Simulation summary

formula & space group & system & functional & remark & result & expt. \\
\hline
OsLi$_3$O$_4$ & Cmmm, #65 & - & r2SCAN meta-GGA & - & width of the clear window above the lowest plasmon 0.00 eV; width of the hyperbolic range of photon energy 0.54 eV; chroma C* 21; lightness L* 55; redness a* 21; yellowness b* 4 & - \\
L21 InAu$_2$Sc & - & - & r2SCAN meta-GGA & - & density 12.02 g/cm³; energy above competing phases 17 meV/atom; cohesive energy 4.00 eV/atom; states at Fermi level 0.43 per eV per atom & - \\
ErScWO6 & P312 & - & r2SCAN meta-GGA & 4f levels left out & calculated band gap 3.7 eV & - \\
WPbO$_4$ & Cc, #9 & - & HSE06 hybrid DFT & - & calculated least direct gap 3.44 eV; density 8.78 g/cm³; energy above competing phases 49 meV/atom & WPbO4 (I41/a): optical gap 4.3 eV (exciton peak from polarized reflectivity); WPbO4 (stolzite, tetragonal, I41/a): density 8.24 g/cm³ (298 K) \\
Sc$_3$AgS$_4$ & Pm$\bar{3}$m, #221 & - & GGA-PBEsol & - & density 4.36 g/cm³; states at Fermi level 0.28 per eV per atom & - \\
SnPbIn$_2$Na$_4$ & Pmmm, #47 & - & r²SCAN+rVV10 & - & volume 26 Å³ per atom & - \\
KOs2Si2 & I4/mmm & - & r2SCAN meta-GGA & - & volume 19 Å³ per atom & - \\
TiO(SeO3) & P21/c & - & HSE06 hybrid DFT & - & calculated band gap 3.9 eV & - \\
Cu$_2$GeS$_3$ & Cmc2$_1$, #36 & - & r2SCAN meta-GGA & without LO-TO splitting & highest zone-center phonon frequency 404 cm⁻¹ & - \\
K2Ba2Pt & P-3m1 & - & r2SCAN meta-GGA & - & density 3.18 g/cm³; energy above competing phases 8 meV/atom; cohesive energy 2.72 eV/atom; states at Fermi level 0.63 per eV per atom & - \\
SbF4 & C2 & - & the Bethe-Salpeter equation (on r²SCAN's bands) & - & binding energy of the lowest singlet exciton by the Bethe-Salpeter equation 1.307 eV; height of the first bright exciton above the lowest singlet 0.000 meV; total oscillator strength of the first bright exciton 2.05 per nm³; height of the lowest singlet exciton above the lowest triplet 753.3 meV & - \\
Ti2Fe3Sn & P-3m1 & - & r2SCAN meta-GGA & - & formation energy -0.2 eV per atom & - \\
KLiSe3 & Cmc21 & - & HSE06 hybrid DFT & - & calculated least direct gap 0.86 eV & - \\
MgLa$_2$Si$_2$Te$_2$ & P3m1, #156 & - & r2SCAN meta-GGA & - & formation energy -1.1 eV per atom & - \\
CuBeGe2SiAs5 & P1 & - & HSE06 hybrid DFT & - & formation energy -0.1 eV per atom & - \\
V2Re2RuSi & Cmmm & - & r2SCAN meta-GGA & - & volume 13 Å³ per atom & - \\
Tc$_2$TaPa & Fm$\bar{3}$m, #225 & - & r2SCAN meta-GGA & - & density 14.08 g/cm³; energy above competing phases 207 meV/atom; cohesive energy 6.96 eV/atom; states at Fermi level 0.76 per eV per atom & - \\
In$_3$Se$_2$Cl$_5$ & R3, #146 & - & r²SCAN+rVV10 & - & calculated least direct gap 2.67 eV & - \\
perovskite CrInO$_3$ & - & - & r²SCAN+U & - & formation energy -2.1 eV per atom & - \\
PbO$_2$ & Fm$\bar{3}$m, #225 & - & r2SCAN meta-GGA & - & volume 13 Å³ per atom & PbO2 (P42/mnm): volume 13.87 Å³/atom (diffraction) \\
HgK$_2$SiSe$_4$ & I$\bar{4}$2m, #121 & - & r²SCAN+rVV10 & - & calculated least direct gap 2.31 eV & - \\
BaGeP2Se6 & P21 & - & r²SCAN, of the electrons alone, at long wavelengths & - & birefringence 0.154; refractive index 2.590 & - \\
PtV$_5$ & C2/m, #12 & - & r2SCAN meta-GGA & - & density 9.29 g/cm³; cohesive energy 5.14 eV/atom; states at Fermi level 0.65 per eV per atom & - \\
Hg$_2$Mg$_2$Li & P4/mbm, #127 & - & r2SCAN meta-GGA & - & density 7.13 g/cm³; energy above competing phases 54 meV/atom; cohesive energy 1.42 eV/atom; states at Fermi level 0.30 per eV per atom & - \\
AlIrLi$_2$ & F$\bar{4}$3m, #216 & - & phonons alone in PBEsol, at 300 K & - & mean free path of electrons at 300 K 17.2 nm & - \\
Hg7Sb2 & R-3 & - & r²SCAN+rVV10 & - & formation energy 0.0 eV per atom & - \\
Sn$_4$O$_9$P$_2$ & P2$_1$, #4 & gap: G0W0 & the Bethe-Salpeter equation (on r²SCAN's bands) & - & binding energy of the lowest singlet exciton by the Bethe-Salpeter equation 0.420 eV; separation of the lowest singlet from the first that isn't dark 0.000 meV; height of the lowest singlet exciton above the lowest triplet 494.9 meV & - \\
Rb2UZrO6 & Fm-3m & - & LDA, of the electrons alone, at long wavelengths & - & refractive index 2.285; birefringence 0.000 & - \\
Ba3Sc2O5Te & P4/mmm & - & r2SCAN meta-GGA & - & volume 19 Å³ per atom & - \\
NbS$_2$ & P$\bar{3}$m1, #164 & - & r2SCAN meta-GGA & - & formation energy -1.2 eV per atom & NbS2 (phase not stated): formation enthalpy -356 kJ/mol (298.15 K) \\
NaFe2As2 & I4/mmm & - & GGA-PBEsol & - & net magnetic moment 0.0 μB per atom & - \\
ZrPdSi & Pnma & - & r2SCAN meta-GGA & - & formation energy -1.0 eV per atom & - \\